Computed values

| Crystal | Symmetry | expt. | Method | Result |
|---|---|---|---|---|
| Fe4STe3 | P4mm, No. 99 | - | TM | net magnetic moment μ 1.02 μB per atom |
| LaCoGe3 | I4mm | volume 18.67 Å³/atom (diffraction) | SevenNet-l3i5 (machine-learned potential) | cell volume per atom 18.9 A^3/atom |